First-principles data

Calculations on LaNiAl4 in Cmcm with DFT-r2SCAN yield a V/N of 18 Å³/atom.

Calculations on BaSr(CO3)2 in P21/m with DFT-r2SCAN yield a r2SCAN high-frequency relative permittivity of 2.68.

With VASP (PBEsol with hybrid band edges), we obtain for a sample of ZnTe grown at 400 °C (anion share 0.3) with 10^16.9 Sb and 10^17 Cl dopant atoms per cubic centimeter a log₁₀ of the hole density in cm⁻³ of 11.85 and a common logarithm of the compensating charge per cubic centimetre of 17.

Calculations on ScTaNi2P2(1 2 0) surface in Pmn21 with RPBE yield a dissociative adsorption barrier of gas-phase NH3 (RPBE) of 0.17 eV, an activation barrier E_a for NH3(ads) dissociation calculated with the RPBE functional of 1.11 eV, a DFT-RPBE transition state energy for dissociative chemisorption of NH3 of 0.17 eV, a DFT-RPBE adsorption energy E_ad of molecularly adsorbed NH3 of -0.94 eV and a RPBE dissociative adsorption energy of NH3 (adjacent fragments) of -1.35 eV.

Calculations on interstitial O in Cs2ZrO3 in Cmc21 with DFT-r2SCAN yield a binding energy of a single interstitial O atom of 0.08 eV, a relaxation volume of one O interstitial of 9.5 Å³ and a net spin moment change of the simulation cell after inserting one oxygen atom of 0.00 Bohr magnetons.

With r2SCAN+rVV10, we obtain for LiSc2Ru in Fm-3m an enthalpy of formation of -0.3 eV/atom.

Calculations on MgAu3 in I4/mmm with DFT-r2SCAN yield a V/N of 17 Å³/atom. In the lab, MgAu3 (Cmcm) shows a volume of 16.92 Å³/atom (diffraction).

Calculations on PbBr4 in P-1 with r2SCAN+rVV10 yield a V/N of 33 Å³/atom.

With RPBE harmonic vibrations, we obtain for Pd(111) (T = 50 °C) a ν_M–CO (atop) of 446 cm-1 and an atop CO C-O stretch of 2055 cm-1.

With r2SCAN-D4, we obtain for K at the B site of silica chabazite containing 0 Ge a CO2 binding energy of 45.6 kJ mol⁻¹, a mass density of 1.63 g cm⁻³ and a pore limiting diameter of 3.2 Å.

Calculations on Li11Ta3O12F2 in C2/m with G0W0@r2SCAN (with r2SCAN's spin-orbit coupling added) yield a calculated smallest direct gap from G0W0 with spin-orbit coupling of 5.30 eV and a calculated difference between the direct and fundamental band gaps (G0W0+SOC) of 0.06 eV.

Calculations on ThUGa3Al3 in P-6m2 with DFT-r2SCAN yield an enthalpy of formation of -0.4 eV/atom.